Simulation summary

## La2SnI2 (No. 164), nanosheet, 3 ML
r²SCAN+D3(BJ) results
computed Eg^dir: 0.558 eV

## Cs2AuBr7 (No. 139)
BLYP results
computed Eg^dir: 1.228 eV

## (11-20) Sr2ScBiO6 surface (No. 148), thickness t = 5.8 Å
HSE06 results
computed Eg^dir: 3.088 eV

## (100) MgSbSe2Br surface (No. 12), thickness t = 13.0 Å
HSE06 results
computed Eg^dir: 1.699 eV

## (11-20) YZnAsO surface (No. 166), thickness t = 5.9 Å
HSE06 results
computed Eg^dir: 1.828 eV
observed: bulk YZnAsO (P4/nmm): band gap = 1.9 eV (optical)

## gallium tantalate (GaTaO4) (No. 30)
HSE06 results
computed Eg^dir: 5.276 eV

## Si2Te2I (No. 2), nanosheet, 1 layer thick
SCAN results
computed Eg^dir: 2.148 eV

## (100) Ga2BAs2Sb surface (No. 44), thickness t = 7.8 Å
HSEsol+SOC results
computed Eg^dir: 1.140 eV

## RhAsTe, thin (001)-oriented layer, approx. thickness 12 Å, Sb instead of the outermost As
HSE06 results
computed Eg^dir: 0.682 eV

## Ga2PSb (I-42d), (110) surface, 8.2 Å film
HSE06 results
computed Eg^dir: 1.991 eV

## MgCN2, (11-20) film, about 8 Å thick, with Zn for the outermost Mg
EV93 results
computed Eg^dir: 3.310 eV

## BiAlO3 (Pcca)
LDA results
computed Eg^dir: 2.320 eV

## Pb4CdTe5, (100) film, about 8 Å thick ({322} on the underlying cubic axes)
HSE06 results
computed Eg^dir: 1.019 eV

## RbIF, (101) film, about 8 Å thick (on the ordered crystal's own axes), with K for the outermost Rb
HISS results
computed Eg^dir: 3.060 eV

## (010) In5N2AsSb2 surface (No. 8), thickness t = 4.0 Å
HSE06 results
computed Eg^dir: 2.136 eV

## (100) Ga3NP2 surface (No. 119), thickness t = 3.6 Å
HSEsol results
computed Eg^dir: 1.949 eV